First-principles data

According to DFT-LDA, Zn11CdS2Se10 in R3 (far pair) has a calculated maximum gap around the Fermi energy of 0.999 eV and a calculated energy gap between occupied and unoccupied states of 0.999 eV.
At the LC-ωPBE level, Cd substituting for Hg in AgCuHgSiSe4 in I-4 (1 in 4) shows a calculated maximum gap around the Fermi energy of 5.449 eV and a calculated energy gap between occupied and unoccupied states of 5.449 eV.
According to r2SCAN meta-GGA, a neutral P vacancy in CoP2O7 in C2 (30-atom cell) has a calculated maximum gap around the Fermi energy of 0.395 eV.
At the HSE06 hybrid DFT level, AlGa₂AsSb₂ in P2 shows a calculated maximum gap around the Fermi energy of 0.972 eV and a calculated energy gap between occupied and unoccupied states of 0.972 eV.
At the DD-RSH-CAM level, the neutral point defect V_O in hafnium germanate in I4₁/amd (36 atoms/cell) shows a calculated maximum gap around the Fermi energy of 5.263 eV and a calculated energy gap between occupied and unoccupied states of 5.263 eV.
At the rev-vdW-DF2 level, Y substituting for La in RbK2LaBr6 in R3 (1 in 4) shows a calculated maximum gap around the Fermi energy of 3.912 eV and a calculated energy gap between occupied and unoccupied states of 3.912 eV.
According to N12, M-type gadolinium tantalate in C2/c has a calculated maximum gap around the Fermi energy of 2.342 eV and a calculated energy gap between occupied and unoccupied states of 2.342 eV.
When Gd2O3 (cubic, Ia-3) is measured, the band gap is 5.4 eV. At the M06-2X level, A-type gadolinium oxide shows a calculated maximum gap around the Fermi energy of 7.527 eV, a calculated energy gap between occupied and unoccupied states of 7.527 eV and a highest spin moment of any atom of 6.859 μ_B.
At the GW (G₀W₀@r2SCAN) level, Cs₄Ag₂PBi in Amm2 shows a calculated maximum gap around the Fermi energy of 1.723 eV and a calculated energy gap between occupied and unoccupied states of 1.723 eV.
According to B3LYP, ReRb₂FCl₅ in I4mm has a calculated maximum gap around the Fermi energy of 2.837 eV, a calculated energy gap between occupied and unoccupied states of 2.837 eV and a highest spin moment of any atom of 1.632 μ_B.
Measurements on undoped Al2Ru (Fddd) find a band gap of 0.3 eV (polycrystal, 95% dense, Arrhenius fit of resistivity above 500 K). At the HSE06 hybrid DFT level, the point defect Sb_Al in C54 Al₂Ru (1 in every 16 substituted) (remark: doubtful: the moment doesn't fit the electron count, so bands are partly filled on this k-mesh) shows a calculated maximum gap around the Fermi energy of 0.264 eV, a calculated energy gap between occupied and unoccupied states of 0.000 eV, a total magnetic moment per cell of 1.251 μ_B and a highest spin moment of any atom of 0.279 μ_B.
According to PBE0+SOC, the point defect Y_Sb in SnSb₂Te₄ in R3̄m (doped with 25% yttrium) has a calculated maximum gap around the Fermi energy of 0.466 eV and a calculated energy gap between occupied and unoccupied states of 0.466 eV.